Computed values

Within r2SCAN, Cr3Fe [Cmcm, no. 63] is found to have a calculated bandgap of 0.00 eV.
Within HSE06, double perovskite NaLa2TaO6 (+2.4% equibiaxial strain in (100)) is found to have a calculated bandgap of 5.53 eV.
Within GW (G₀W₀@HSE06), RbIrS2 [P-3m1, no. 164] is found to have a calculated bandgap of 2.54 eV.
CdSn4Se5 [I4/m, no. 87] (+0.75% equibiaxial strain in (001)) was studied in HSE06, where its calculated bandgap equals 0.24 eV.
Within MS1, PdCu [Pmmn, no. 59] (keeping the PdAg lattice) is found to have a calculated bandgap of 0.00 eV. In experiments on unstrained PdCu (Pm-3m), the band gap is 0 eV (metallic, no gap).
Within LDA, Hg7O3Cl2 [Pbcm] (remark: doubtful: it relaxed to a cell whose proportions differ from the given one's by over 8%) is found to have a calculated bandgap of 0.71 eV.
Within evGW@r2SCAN, Sn3ZnO4 [Amm2, no. 38] is found to have a calculated bandgap of 1.81 eV.
PbSn5S6 [C2/m] was studied in HSE06, where its calculated bandgap equals 0.00 eV.
C12H12Br2Cl2CuN2 [P-1, no. 2] (+1.5% equibiaxial strain in (001)) was studied in HSE06+D3, where its calculated bandgap equals 2.90 eV.
Cs3RhH6 [Fm-3m, no. 225] was studied in DD-RSH-CAM, where its calculated bandgap equals 5.40 eV.
Within PBEsol+DMFT, CrSi2 [Fddd] (+3.38% shear strain between [010] and [100]) is found to have a calculated bandgap of 0.00 eV. When unstrained CrSi2 (hexagonal) is measured, the band gap is 0.35 eV (indirect, optical measurements).
Within HSE06, Ba3Au2P4 [C2/m, no. 12] is found to have a calculated bandgap of 0.00 eV.
Cd2Sn2AsSb3 [C2, no. 5] (-1.5% equibiaxial strain in (100)) was studied in HSE06, where its calculated bandgap equals 0.20 eV.
Lu2SbBi [R-3m] was studied in rSCAN, where its calculated bandgap equals 0.00 eV.
oxygen [I4/mmm, no. 139] (under 2 GPa pressure) was studied in HSE06+D3(BJ), where its calculated bandgap equals 0.00 eV.
Within vdW-DF-C09, Hf6RhPb2 [P-62m, no. 189] is found to have a calculated bandgap of 0.00 eV.
Within WC, Nb2Mo2CN2 [Imm2, no. 44] is found to have a calculated bandgap of 0.00 eV.
Within PBEsol+DMFT, TaVS5 [P-1, no. 2] is found to have a calculated bandgap of 0.00 eV.
Hf2ZrO [Cc, no. 9] (-0.5% equibiaxial strain in (001)) was studied in HISS, where its calculated bandgap equals 0.00 eV.
orthorhombic barium titanate ([001]–[010] shear strain: +1.8%) was studied in HISS+SOC, where its calculated bandgap equals 4.51 eV. Measurements on unstrained BaTiO3 (P4mm) find a band gap of 3.1 eV (powder, diffuse reflectance).
Within PBEsol+SOC, Mg2HfZrIr2Ga2 [P-4m2, no. 115] is found to have a calculated bandgap of 0.00 eV.
As4SnS8 [F-43m, no. 216] (under 4.5 GPa pressure) was studied in DD-r2SCANH, where its calculated bandgap equals 1.42 eV.
Within PBEsol, Ta3W [Immm, no. 71] ([100]–[010] shear strain: +3.6%) is found to have a calculated bandgap of 0.00 eV.
Cu2ZnGeTe3Se [Cm, no. 8] (ordered P1 structure with 50% unlike-atom pairs) was studied in r2SCAN, where its calculated bandgap equals 0.00 eV.